[TASK] cubic BN (#216): energy at which optical absorption first reaches 10 per micrometre = 10.36 eV, reflectivity R(λ = 589 nm) = 11.45 %, index of refraction n for 589 nm light = 2.023, absorption index k at 589 nm = 0.000, index of refraction n for 193 nm light = 2.203, absorption index k at 193 nm = 0.000; vs expt.: refractive index 2.1 (zincblende, 300 K)
[r²SCAN-L] cubic PdIn (#221), Pt_Pd, 1 of 16 replaced (remark: doubtful: it includes the strain energy of another functional's geometry): ΔE_sub = 0.1 eV
[MACE-MPA-0 (machine-learned potential)] monoclinic ZrSi₂O₆ (#15), (001) surface plane, 10.2 Å thick film: surface energy per unit area = 1.4 J/m2
[vdW-DF-cx] LuCo2Ge2 (I4/mmm), (100) surface, 7.7 Å film: work function Φ = 4.1 eV
[HSE06] alpha-Li₂O, Mn_Li, 1 of 32 replaced (remark: doubtful: the moment doesn't fit the electron count, so bands are partly filled on this k-mesh): computed maximum gap around the Fermi energy = 5.125 eV, computed highest occupied to lowest unoccupied eigenvalue gap = 0.000 eV, total spin moment per cell = 5.25 Bohr magnetons, largest atomic spin magnetic moment = 4.401 Bohr magnetons; vs expt.: undoped Li2O (Fm-3m): optical gap 6.6 eV (optical absorption)
[HSE06] CaGe2O5 (P-1), Pt substituting for Ca, 1 in 4: computed maximum gap around the Fermi energy = 2.522 eV, computed highest occupied to lowest unoccupied eigenvalue gap = 2.522 eV
[r2SCAN] monoclinic HfVS₂Se₂ (#6): N(E) within ~0.2 eV of E_F = 0.301 states/eV per atom, spin polarization near the Fermi level = 69.64 %, largest atomic spin magnetic moment = 1.337 Bohr magnetons
[r2SCAN] tetragonal HfTiCu₃ (#129), Zr_Hf, 1 of 8 replaced: ΔE_sub = 0.0 eV
[r2SCAN] tetragonal Co₃Ga₂ (#123), (110) surface plane, 7.9 Å thick film (remark: doubtful): surface energy per unit area = 1.7 J/m2
[HSE06] monoclinic Zr₆C₅ (#12), Bᵢ⁰, calculated in a cell of 33 atoms: N(E) within ~0.4 eV of E_F = 0.195 states/eV per atom
[PBEsol] hexagonal Zr₅ZnSb₃ (#193), Zr_Zn⁰, calculated in a cell of 36 atoms: N(E) within ~0.4 eV of E_F = 0.611 states/eV per atom
[SCAN] β-MgMoO₄, Zn_Mg (site 2 of 2), 1 of 4 replaced: median photon energy hν for optical transitions = 7.593 eV
[PET-OMAD-S (machine-learned potential)] In2PSb (Pm), neutral Sb vacancy (site 2 of 3), 24-atom cell, from the pure elements: formation enthalpy = 2.0 eV
[r2SCAN] monoclinic SrCa₄Au₂ (#11), (001) surface plane, 8.1 Å thick film: mean nearest-neighbour distance = 2.984 Å, distance between the top and bottom atomic planes of the slab = 7.438 Å, smallest interatomic separation = 2.898 Å
[r2SCAN] hexagonal Lu₂O₂Se (#194), Va_Lu⁰, calculated in a cell of 30 atoms: average outward relaxation of the first-neighbor shell around the defect = 0.251 Å, largest atomic shift in the host crystal = 0.279 Å
[r2SCAN] Ga2Al2P3Sb (C2), neutral Sb-on-Al antisite, 32-atom cell: computed maximum gap around the Fermi energy = 0.310 eV, computed highest occupied to lowest unoccupied eigenvalue gap = 0.261 eV
[HSE12s] monoclinic Ba₂Ca₃Ag₂ (#12), (001) surface plane, 8.8 Å thick film (remark: doubtful: it includes the strain energy of another functional's geometry): surface energy per unit area = 0.5 J/m2
[r2SCAN] rhombohedral ordered Mg₀.₅Zn₀.₅TiPd₂ (#166): lattice constant a = 4.407 Å, c lattice constant = 21.63 Å
[BLYP] Be12Nb (I4/mmm), neutral Be vacancy (14-fold site), 52-atom cell: N(E) within ~0.4 eV of E_F = 0.224 states/eV per atom
[HSEsol] orthorhombic LuAlO₃, (001) surface plane, 10.2 Å thick film: E_vac − E_CBM = 2.3 eV
[HSE06] ZrGe (Pnma), Hf substituting for Zr, 1 in 16: ΔE_sub = 0.4 eV
[RS-DDH] hexagonal LaSF (#187), Se_F, 1 of 18 replaced: total spin moment per cell = 1 Bohr magnetons, largest atomic spin magnetic moment = 0.288 Bohr magnetons
[PBEsol] tetragonal TaAu₂Cu (#123), Au_Ta⁰, calculated in a cell of 32 atoms: N(E) within ~0.4 eV of E_F = 0.542 states/eV per atom
[optB88-vdW] monoclinic Hf₂Bi₃Sb₃ (#8): N(E) within ~0.4 eV of E_F = 0.495 states/eV per atom
[HISS] tetragonal ordered ZrCuGe₀.₅Si₀.₅P (#115), Na_Zr, 1 of 8 replaced: N(E) within ~0.4 eV of E_F = 0.165 states/eV per atom
[PET-MAD-S 1.6 (machine-learned potential)] cubic MgRh₂Si (#225), Va_Rh⁰, relative to the pure elements, supercell of 32 atoms: formation enthalpy = 1.3 eV
[MACE-MPA-0 (machine-learned potential)] Co (P6/mmm), (10-11) surface, 9.8 Å film (remark: doubtful): surface energy per unit area = 2.1 J/m2; vs expt.: Co (Fm-3m): mean surface energy 1.95 J/m² (solid-vapour, near melting point)
[v2-sregTM] tetragonal Ag₄Zn₅ (#139): N(E) within ~0.4 eV of E_F = 0.244 states/eV per atom
[HSE06] monoclinic Co₄Pt₃Mn₂ (#12) (remark: doubtful: it includes the strain energy of another functional's geometry): formation energy = -0.3 eV/atom
[HSE06] tetragonal BaCuAlSi₂ (#119), (100) surface plane, 6.5 Å thick film: work function Φ = 3.7 eV
[LDA] triclinic RbCdGeAs₂ (#2), (010) surface plane, 15.6 Å thick film: computed min. direct gap = 0.794 eV
[HSE06] tetragonal AgAl₃ (#129), (101) surface plane, 11.3 Å thick film (remark: doubtful): N(E) within ~0.2 eV of E_F = 0.313 states/eV per atom